Formula & Space group & Case & Theory & Remark & Result & lab value \\
\hline
Nb-Mo-Al compound NbMo11Al4 & Amm2, No. 38 & Nb_{Mo}^× center (site 1 of 6), calculated in a cell of 32 atoms & PBEsol & - & density of states within about 0.4 eV of the Fermi energy 0.413 states/eV per atom & - \\
Mn-Ni compound MnNi2 & I4_1/amd, No. 141 & - & r2SCAN+rVV10 & - & density of states within about 0.4 eV of the Fermi energy 0.655 states/eV per atom; spin polarisation in the vicinity of the Fermi level -21.65 %; maximum local spin moment 3.624 Bohr magnetons & - \\
Mo10Si5P & C2, No. 5 & V_{Si}^× center (next to 8 Mo and 2 P), calculated in a cell of 32 atoms & r2SCAN+SOC & - & density of states within about 0.4 eV of the Fermi energy 0.643 states/eV per atom & - \\
Heusler TaCo2Al & - & - & mBEEF & - & density of states within about 0.4 eV of the Fermi energy 0.223 states/eV per atom; spin polarisation in the vicinity of the Fermi level 95.02 %; maximum local spin moment 1.163 Bohr magnetons & ordered moment = 0.75 μB (for Co) \\
Hf4Ru7Ge6 (hafnium ruthenium germanide) & Im-3m, No. 229 & - & PBEsol & - & density of states within about 0.4 eV of the Fermi energy 0.560 states/eV per atom & - \\
Zr-Ni-Al compound Zr2NiAl8 & P4/mmm, No. 123 & Al_{Zr}^× center, calculated in a cell of 33 atoms & PBEsol & - & density of states within about 0.4 eV of the Fermi energy 0.367 states/eV per atom & - \\
delafossite PtCoO2 & - & Mn_{Pt} center, on 1 of 7 sublattice sites & r2SCAN & - & density of states within about 0.4 eV of the Fermi energy 0.171 states/eV per atom; spin polarisation in the vicinity of the Fermi level 9.95 %; net spin magnetic moment per cell 4.164 Bohr magnetons; maximum local spin moment 4.037 Bohr magnetons & - \\
Sr-Pd-In-Sn compound Sr2PdIn2Sn4 & I4/mmm, No. 139 & - & r2SCAN & - & density of states within about 0.4 eV of the Fermi energy 0.466 states/eV per atom & - \\
Ta10Ge7 (tantalum germanide) & P-31m, No. 162 & Sn_{Ge} center (6-fold site), on 1 of 14 sublattice sites & mBEEF & - & density of states within about 0.4 eV of the Fermi energy 0.483 states/eV per atom & - \\
Hg2CuTi-type Mn2CoGa & - & Ru_{Co} center, on 1 of 8 sublattice sites & PBEsol & doubtful & density of states within about 0.4 eV of the Fermi energy 0.544 states/eV per atom; spin polarisation in the vicinity of the Fermi level 59.45 %; net spin magnetic moment per cell 15.23 Bohr magnetons; maximum local spin moment 2.651 Bohr magnetons & - \\
La-Pd-Pt-Ga compound La3Pd2Pt2Ga4 & Immm, No. 71 & - & r2SCAN & - & density of states within about 0.4 eV of the Fermi energy 0.682 states/eV per atom; G_VRH 17.43 GPa; Young's modulus E in the Hill approximation 49.19 GPa; largest normal-mode wavenumber at the simulation cell's Brillouin-zone center 212.6 1/cm; ΔH_mix relative to La3Pd4Ga4 (Immm) and La3Pt4Ga4 (Immm) -29.24 meV per atom; Hill-averaged Poisson ratio 0.411 & - \\
Sr4CaB3N6 & Im-3m, No. 229 & C_{N} center, on 1 of 12 sublattice sites & MS-B86bl & - & density of states within about 0.4 eV of the Fermi energy 0.298 states/eV per atom & - \\
MgTi2C (magnesium titanium carbide) & P6_3/mmc, No. 194 & - & HSE06 & - & density of states within about 0.4 eV of the Fermi energy 0.509 states/eV per atom & - \\
MoSi2-type Au2Al & I4/mmm, No. 139 & Mn_{Al} center, on 1 of 9 sublattice sites & AM05+SOC & - & density of states within about 0.4 eV of the Fermi energy 0.257 states/eV per atom; net spin magnetic moment per cell 3.86 Bohr magnetons; maximum local spin moment 3.714 Bohr magnetons; maximum absolute site-resolved orbital moment m_orb 0.007 Bohr magnetons & - \\
Ba3LaTa2O9 (barium lanthanum tantalum oxide) & P-3m1, No. 164 & Nb_{Ta} center, on 1 of 6 sublattice sites & r2SCAN+rVV10 & - & density of states within about 0.4 eV of the Fermi energy 0.212 states/eV per atom & - \\
güggenite (MgCu2O3) & - & - & optPBE-vdW & - & density of states within about 0.4 eV of the Fermi energy 0.382 states/eV per atom & - \\
Hf-Pd compound HfPd3 & Pm-3m, No. 221 & Zr_{Hf} center, on 1 of 8 sublattice sites & rMS-RPBEl & doubtful: the average over energy may be far from the value at the Fermi level itself, and can even change the other way & density of states within about 0.4 eV of the Fermi energy 0.480 states/eV per atom & - \\
PdPt3Si8 (palladium platinum silicide) & C2/m, No. 12 & - & HISS & doubtful: the k-mesh, or the interpolation on it, may be too coarse & density of states within about 0.4 eV of the Fermi energy 0.228 states/eV per atom & - \\
NaPt3O4 & Pm-3n & Mn substituting for Pt, 1 in 12 & HSE06 & - & density of states within about 0.4 eV of the Fermi energy 0.105 states/eV per atom; spin polarisation in the vicinity of the Fermi level 25.94 %; net spin magnetic moment per cell 3.581 Bohr magnetons; maximum local spin moment 3.422 Bohr magnetons & - \\
alpha-Sn & Fd-3m & - & vdW-DF-cx & - & density of states within about 0.4 eV of the Fermi energy 0.092 states/eV per atom & - \\
Mg4La4BiSb3O2 & Amm2, No. 38 & - & PBEsol & - & density of states within about 0.4 eV of the Fermi energy 0.461 states/eV per atom; ΔH_mix relative to Mg2La2Sb2O (I4/mmm) and Mg2La2Bi2O (I4/mmm) 1.423 meV per atom & - \\
Sr-Mg-Au-In compound Sr2MgAu4In3 & C222, No. 21 & - & PBEsol & - & density of states within about 0.4 eV of the Fermi energy 0.489 states/eV per atom & - \\
Nb3Au2 & I4/mmm & Ga substituting for Au, 1 in 10 & SG4 & - & density of states within about 0.4 eV of the Fermi energy 0.602 states/eV per atom & - \\
TiSn2PtSe8 (titanium tin platinum selenide) & P2/m, No. 10 & V_{Se}^× center (next to 1 Sn and 2 Ti), calculated in a cell of 24 atoms & SOGGA11 & - & density of states within about 0.4 eV of the Fermi energy 0.206 states/eV per atom & - \\